First-principles data

[WC] monoclinic Sn2Si3Se6 (C2): density of electronic states g(E) within roughly 0.4 eV on either side of the Fermi level = 0.331 states/eV per atom
[PBEsol] TaVSn2 (I4mm), at 2 GPa: lowest ω_opt(Γ) (< 0 if imaginary) = 69.49 cm^-1
[PBEsol] SnPbSi2O8 (Cmm2): formation enthalpy = -1.94 eV/atom
[PBEsol] cubic Zn7Al (Fm-3m): lowest ω_opt(Γ) (< 0 if imaginary) = 130.3 cm^-1
[PBEsol] tetragonal Ti2RhAl8 (P4/mmm) (remark: without LO-TO splitting): highest optical phonon frequency at Γ = 373 cm^-1
[HSE06+D3(BJ)] As2Se3 (C2/m): theoretical direct gap Eg,dir = 1.119 eV [experimental value: As2Se3 (phase not stated): smallest direct gap 2.0 eV (single crystal, 300 K, optical absorption)]
[PBEsol] Sc4AlN5 (Immm) (remark: without LO-TO splitting): highest optical phonon frequency at Γ = 690 cm^-1
[WC] orthorhombic Y2SSe2 (Immm), (100)-plane biaxial strain: -3%: elastic strain energy = 21.91 meV per atom, direction-averaged in-plane stress σip (positive for tension) = -4.484 GPa
[LDA] chalcopyrite ZnGeSb2 (I-42d): cell volume per atom = 27.0 Å³/atom
[GFN1-xTB (tight binding)] rhombohedral ordered Ge0.1Sn0.9 (R3m) (remark: without LO-TO splitting): highest optical phonon frequency at Γ = 226 cm^-1
[OFR2] tetragonal Mo4WRu (P4/mmm), constrained to the Ta4WRu lattice: theoretical energy gap = 0.00 eV
[r2SCAN] cubic Tl2NaIrF6 (Fm-3m): electron effective mass = 0.58 m0
[PBE0] double perovskite Ba2ScNbO6 (Fm-3m), external pressure of 8 GPa: theoretical energy gap = 5.06 eV
[HSE06] SrGaP (P4/nmm), on the lattice of SrSnP: lowest ω_opt(Γ) (< 0 if imaginary) = -55.63 cm^-1
[HSE06] Ga4Te3Se3 (P1): theoretical direct gap Eg,dir = 2.053 eV
[HISS+SOC] CdPbO3 (R-3): theoretical direct gap Eg,dir = 2.225 eV, directionally averaged hole effective mass (harmonic mean) = 1.201 m0
[PBEsol] cubic RuNiMgGa (F-43m), constrained to the RuNiZnGa lattice (remark: without LO-TO splitting): highest optical phonon frequency at Γ = 363 cm^-1
[EAM (force field)] tetragonal WPt3Cu2 (P4/mmm) (remark: doubtful: it relaxed to a cell whose proportions differ from the given one's by over 8%): cell volume per atom = 14.1 Å³/atom
[PBEsol] NiSbO2 (C2221), +3% uniaxial strain along [100], other dimensions held (remark: without LO-TO splitting): highest optical phonon frequency at Γ = 519 cm^-1
[SevenNet-l3i5 (machine-learned potential)] tetragonal ordered ZnIn0.5Ga0.5 (P4/mmm) (remark: without LO-TO splitting): highest optical phonon frequency at Γ = 110 cm^-1
[HSE06] cubic RhPtAl2 (Fm-3m) (remark: doubtful: it includes the strain energy of another functional's geometry): formation enthalpy = -1.18 eV/atom
[PBEsol+SOC] hcp cobalt metal (P63/mmc), -1% [1-100] uniaxial strain: theoretical energy gap = 0.00 eV [experimental value: unstrained Co (P63/mmc): band gap 0 eV (a metal, no gap)]
[PET-OMat-S (machine-learned potential)] rhombohedral Sr2BiCl (R-3m): G_VRH = 7.75 GPa, aggregate Young's modulus Y (VRH) = 20.64 GPa, elastic tensor component C11 = 39.02 GPa, elastic tensor component C12 = 18.44 GPa, elastic tensor component C13 = 14.95 GPa, elastic tensor component C33 = 21.04 GPa
[r2SCAN+D3(BJ)] LiRuF6 (P312), +3% biaxial strain in the (11-20) plane: maximum site-projected spin moment = 1.833 μ_B, elastic strain energy = 4.588 meV per atom, direction-averaged in-plane stress σip (positive for tension) = 1.992 GPa